{"formula": "WSSe", "sg": "P3m1, #156", "case": "+2.4% biaxial strain in the (0001) plane, other dimensions held", "observed": "WSSe (alloy, P63/mmc): optical gap 1.77 eV (1 layer, micro-photoluminescence peak)", "xc": "HSE06@PBE", "calculated smallest direct gap [eV]": 1.428}
{"formula": "PbFe2SnO6", "sg": "R3, #146", "case": "+4.5% shear strain between [1-100] and [11-20]", "xc": "DFT-PBE", "net moment [μB/atom]": 0.00}
{"formula": "SrHfO2", "sg": "R3m", "xc": "MACE-MPA-0 (machine-learned potential)", "elastic constant C44 [GPa]": 26.74, "Poisson's ratio (Hill average)": 0.354, "longitudinal speed of sound in a polycrystal [km/s]": 3.842, "transverse speed of sound in a polycrystal [km/s]": 1.824, "elastic Debye temperature [K]": 233.3}
{"formula": "SrAg2ZrSe4", "sg": "Cmm2, #35", "xc": "DFT-r2SCAN", "remark": "doubtful: it relaxed to a cell whose proportions differ from the given one's by over 8%", "volume [Å³/atom]": 25.0}
{"formula": "1T-PtSSe", "xc": "PBE+D3(BJ)", "remark": "doubtful", "density of states within about 0.2 eV of the Fermi level [states/eV per atom]": 0.148}
{"formula": "BaNb5VO16", "sg": "Amm2, #38", "xc": "DFT-r2SCAN", "largest spin moment on one atom [μB]": 0.000}
{"formula": "B2 AlIr", "sg": "Pm-3m", "xc": "DFT-PBE", "remark": "doubtful", "density of states within about 0.2 eV of the Fermi level [states/eV per atom]": 0.286}
{"formula": "ZrNiCu", "sg": "P-62m, #189", "xc": "DFT-r2SCAN", "volume [Å³/atom]": 14.8}
{"formula": "Ti4SSe6Te", "sg": "Pm, #6", "xc": "PBE+D3(BJ)", "mean distance from the Ti site to its 6 nearest neighbours [Å]": 2.572}
{"formula": "ZrAl3-type Pd3Tl", "xc": "DFT-PBE", "remark": "doubtful", "density of states within about 0.2 eV of the Fermi level [states/eV per atom]": 0.336}
{"formula": "BiSbS3", "sg": "C2, #5", "xc": "CHGNet 0.3.0 (machine-learned potential)", "remark": "doubtful: it relaxed to a cell whose proportions differ from the given one's by over 8%", "volume [Å³/atom]": 26.3}
{"formula": "YMn3Nb3Ge6", "sg": "P6mm, #183", "case": "+1.6% biaxial strain in the (0001) plane", "xc": "optB86b-vdW", "density of states within about 0.4 eV of the Fermi level [states/eV per atom]": 0.519, "spin polarisation near the Fermi level [%]": 6.75, "largest spin moment on one atom [μB]": 2.084}
{"formula": "NiCoSi", "sg": "Pnma", "xc": "DFT-PBEsol", "energy of formation [eV/atom]": -0.57}
{"formula": "Na3InF6", "sg": "Fm-3m", "xc": "DFT-PBEsol", "mean electron mass [m_e]": 0.57}
{"formula": "chromium oxybromide (CrOBr)", "case": "ultrathin sheet", "xc": "DFT-PBEsol", "mean distance to the nearest neighbour [Å]": 2.126, "height between the outermost atoms [Å]": 5.316, "lattice constant a [Å]": 3.254, "lattice constant b [Å]": 3.831, "mean distance from the Cr site to its 4 nearest neighbours [Å]": 1.999}
{"formula": "aluminum oxide (Al2O3)", "sg": "R-3, #148", "case": "+0.8% biaxial strain in the (0001) plane", "observed": "unstrained Al2O3 (α, R-3c): band gap 8.8 eV (direct)", "xc": "DFT-PBEsol", "calculated band gap [eV]": 5.49}
{"formula": "TiRu2Al", "sg": "P4/mmm, #123", "xc": "DFT-PBEsol", "remark": "without LO-TO splitting", "top optical phonon [cm-1]": 367}
{"formula": "MnNiAs2", "sg": "P-3m1", "case": "-2.4% biaxial strain in the (0001) plane", "xc": "DFT-PBE", "remark": "not the ground state", "volume [Å³/atom]": 14.6}
{"formula": "ordered Ta0.5Nb0.5Ru", "sg": "P4/mmm, #123", "case": "+3% biaxial strain in the (100) plane, other dimensions held", "xc": "DFT-PBEsol", "mean distance to the nearest neighbour [Å]": 2.745, "shortest distance from Nb to its first shell of neighbours [Å]": 2.891, "longest distance from Nb to its first shell of neighbours [Å]": 3.110}
{"formula": "TaSiC2", "sg": "P3m1, #156", "xc": "DFT-PBEsol", "volume [Å³/atom]": 12.2}
{"formula": "MgZnO2", "sg": "R-3m", "case": "-4.5% biaxial strain in the (0001) plane", "xc": "DFT-PBEsol", "static permittivity": 13.1}
{"formula": "ordered NbS1.5Se0.5", "sg": "P3m1, #156", "xc": "DFT (LDA)", "volume [Å³/atom]": 19.2}
{"formula": "titanium orthosilicate (TiSiO4)", "sg": "F-43m, #216", "case": "at 1.5 GPa", "xc": "DFT-PBEsol", "remark": "doubtful", "mean electron mass [m_e]": 3.48}
{"formula": "tin monoselenide (SnSe)", "case": "ultrathin sheet, +1% biaxial strain in its plane", "xc": "DFT-PBE", "remark": "doubtful: the k-points may have missed a band edge, or a crossing of bands", "ionization energy [eV]": 4.26}